Calculated properties

Experimentally, MnTe (P63/mmc) has an ordered moment of 4.62 μB (for Mn, at 2 K, by neutron diffraction, on a single crystal). AM05 gives MnTe (P63/mmc) (-1.5% biaxial strain in the (0001) plane) a mean carrier speed at the Fermi energy of 3.289 10⁵ m/s, a largest atomic spin magnetic moment of 3.735 μB, an E(ε) − E(0) of 2.187 meV/atom and a ⟨σ∥⟩ (tension positive) of -1.146 GPa.

LDA gives Li3FeN2 (Ibam, No. 72) a DOS near EF (about ±0.4 eV) of 0.430 states/eV per atom and a largest atomic spin magnetic moment of 0.031 μB.

PET-MAD-S 1.6 (machine-learned potential) predicts that AuCuSn2 (R-3, No. 148) ((0001) biaxial strain, ε = -1%) has an E(ε) − E(0) of 1.884 meV/atom and a ⟨σ∥⟩ (tension positive) of -1.441 GPa.

RPBE predicts that wurtzite BeTe (P63mc, No. 186) has a volume of 23.3 A^3/atom.

r2SCAN gives ordered InP0.75As0.25 (Pm, No. 6) a unit-cell edge length a of 6.901 Å, a lattice parameter b of 4.204 Å, a c of 7.278 Å, a density ρ of 4.932 g cm⁻³, a mean NN distance of 2.566 Å and an angle between the a and c axes of the conventional cell of 90.01 deg.

PBE+D3(BJ) predicts that Sn5CdO6 (Pmm2, No. 25) ((001) biaxial strain, ε = -0.5%) has a unit-cell edge length a of 3.836 Å, a lattice parameter b of 11.35 Å, a c of 4.681 Å, a density ρ of 6.537 g cm⁻³, a mean NN distance of 2.189 Å and a min. Cd–1NN distance of 2.248 Å.

PBE predicts that W2CO (Cc) (at 2 GPa) has a unit-cell edge length a of 5.748 Å, a lattice parameter b of 10.03 Å, a c of 5.907 Å, a density ρ of 15.43 g cm⁻³, a mean NN distance of 2.162 Å and a min. O–1NN distance of 2.169 Å.

SevenNet-l3i5 (machine-learned potential) gives GeBi2Se2Te2 (I-4m2) a volume of 30.4 A^3/atom.

PBEsol predicts that ErCoCuB2 (I-4m2) has a volume of 11.0 A^3/atom.

SevenNet-l3i5 (machine-learned potential) gives Pb2HfSnO6 (R3m, No. 160) a lowest optical-branch frequency at the BZ center (negative for an imaginary mode) of -89.81 cm^-1.

PET-MAD-S 1.6 (machine-learned potential) gives Zn4WO7 (F-43m, No. 216) a volume of 12.9 A^3/atom.

PBE gives ZrSi7C8 (R3m, No. 160) a calculated Eg (direct) of 1.063 eV.

EAM (force field) gives AuCu6 (R-3m) a lowest optical-branch frequency at the BZ center (negative for an imaginary mode) of 30.11 cm^-1.

PBEsol gives Li2SnWO6 (R3) an electron effective mass m* of 0.76 m_e.

PET-OMat-S (machine-learned potential) gives ordered CsZnCl1.5Br1.5 (P-6m2, No. 187) ((10-10) biaxial strain, ε = -1.2%) a volume of 31.6 A^3/atom.

PET-OMat-S (machine-learned potential) gives Ba2FeTaO6 (P4/mmm) (remark: not the ground state) a volume of 13.9 A^3/atom.

PBE gives Ba2SnTiO6 (P4/mmm, No. 123) (ε_biax = -3% in the (001) plane, all other strains zero) (remark: doubtful) an electron effective mass m* of 0.64 m_e.

Experiment gives unstrained MnAlGe (P4/nmm) an ordered moment of 1.4 μB (powder, for Mn, neutron diffraction). PBE predicts that Cu2Sb-type MnAlGe (P4/nmm) (-1% uniaxial strain along [001]) has a DOS near EF (about ±0.2 eV) of 0.486 states/eV per atom, a spin polarisation near the Fermi level of -32.20 % and a largest atomic spin magnetic moment of 1.958 μB.

When TaMn2 (P63/mmc) is measured, a = 4.87, c = 7.96 Å (C14). PBEsol gives C14 TaMn2 a unit-cell edge length a of 4.747 Å, a c of 7.792 Å, a density ρ of 12.70 g cm⁻³, a mean NN distance of 2.475 Å, a min. Mn–1NN distance of 2.298 Å and a distance from manganese to the furthest atom in its first coordination sphere of 2.449 Å.

PET-OMat-S+D3(BJ) (machine-learned potential) gives ordered Si0.5Ge0.5 (P3m1, No. 156) (ε_[1-100] = -0.5%, uniaxial) an E(ε) − E(0) of 0.202 meV/atom and a stress along the uniaxial loading direction (positive for tension) of -0.646 GPa.

PET-MAD-S 1.6 (machine-learned potential) gives HfSiO4 (Cmmm) (+2.4% biaxial strain in the (001) plane, other dimensions held) an E(ε) − E(0) of 20.06 meV/atom and a ⟨σ∥⟩ (tension positive) of 12.38 GPa.

r2SCAN predicts that Ta3SnTe6 (P63/mcm, No. 193) (remark: doubtful) has a DOS near EF (about ±0.4 eV) of 0.357 states/eV per atom.

PBE+U gives Li2ZnVF7 (Imma, No. 74) a volume of 12.5 A^3/atom.

PBE+U predicts that EuNi3In6 (Pmmn, No. 59) has a unit-cell edge length a of 4.404 Å, a lattice parameter b of 7.653 Å and a c of 12.25 Å.

PBEsol gives ordered SrZr0.5Hf0.5O3 (I4/m, No. 87) ((110) biaxial strain, ε = -3%) a calculated Eg (direct) of 3.936 eV.

MACE-MPA-0 (machine-learned potential) gives MoW2S9 (Cmmm, No. 65) (under 1 GPa) a volume of 26.3 A^3/atom.

HSE06@PBE gives ordered GaTe0.25Se0.75 (P3m1, No. 156) (ε_biax = +1% in the (0001) plane, all other strains zero) a calculated Eg (direct) of 0.883 eV.

LDA predicts that Sc2Ge2Te5 (P-3m1, No. 164) has a formation energy from the elements of -0.71 eV/atom.

PBEsol predicts that ZrGeSi2O8 (Pm) has a volume of 9.4 A^3/atom.

PBEsol predicts that LuNbO4 (Cmmm, No. 65) has a formation energy from the elements of -3.12 eV/atom.

r2SCAN+D3(BJ) gives SiS2-type BeCl2 ((001) biaxial strain, ε = +2.4%) a reciprocal of the direction-averaged inverse hole effective mass of 3.181 m_e, an E(ε) − E(0) of 1.455 meV/atom and a ⟨σ∥⟩ (tension positive) of 0.402 GPa.

PBEsol predicts that Ta3VO10 (Pm, No. 6) (ε_biax = +1.5% in the (100) plane, all other strains zero) has a mean NN distance of 1.864 Å and a distance from tantalum to the furthest atom in its first coordination sphere of 2.287 Å.